{"formula": "LaPdGeP", "sg": "P4/nmm", "case": "(100) surface, 12.5 Å film", "xc": "rev-vdW-DF2", "remark": "doubtful: it includes the strain energy of another functional's geometry", "surface formation energy [J m⁻²]": 1.31}
{"formula": "monoclinic NbAs2", "sg": "C2/m", "xc": "hybrid DFT (HSE06)", "calculated E_gap [eV]": 0.00, "measured": "band gap = 0 eV (a metal, no gap)"}
{"formula": "tetragonal TaRhNiZn", "sg": "I-4m2", "xc": "HISS", "remark": "doubtful: the average over energy may be far from the value at the Fermi level itself, and can even change the other way", "density of states within about 0.4 eV of the Fermi energy [states/eV per atom]": 0.209}
{"formula": "orthorhombic Ag2SiSTe2", "sg": "Cmc2_1", "xc": "r²SCAN+D3(BJ)", "strong-absorption onset (α = 10 μm⁻¹) [eV]": 1.756, "reflectance at 589 nm [%]": 32.30, "n(589 nm)": 3.101, "extinction coefficient at 589 nm": 1.226, "n(193 nm)": 1.883, "extinction coefficient at 193 nm": 1.793}
{"formula": "orthorhombic MgZnO2", "sg": "Pmm2", "xc": "r²SCAN+D3(BJ)", "calculated maximum gap around the Fermi energy [eV]": 2.257, "calculated ε(lowest unoccupied) − ε(highest occupied) [eV]": 2.257, "measured": "MgZnO2 (alloy, P63mc): band gap = 4.5 eV (film)"}
{"formula": "monoclinic GaAl4P4As", "sg": "Cm", "xc": "PBEsol+D3", "calculated Eg^dir [eV]": 1.741}
{"formula": "monoclinic Zr8N2O", "sg": "C2/m", "case": "neutral Zr vacancy (3-fold site), simulation box of 33 atoms", "xc": "DFT (r2SCAN)", "average outward displacement of the defect's nearest neighbors [angstrom]": 0.165, "maximum atomic displacement in the host lattice [angstrom]": 0.208}
{"formula": "rhombohedral Ru6NiAl7", "sg": "R-3", "case": "Si atom occupying an Al lattice site (next to 1 Ni and 7 Ru), site fraction 1/14", "xc": "r²SCAN+SOC", "density of states within about 0.4 eV of the Fermi energy [states/eV per atom]": 0.590}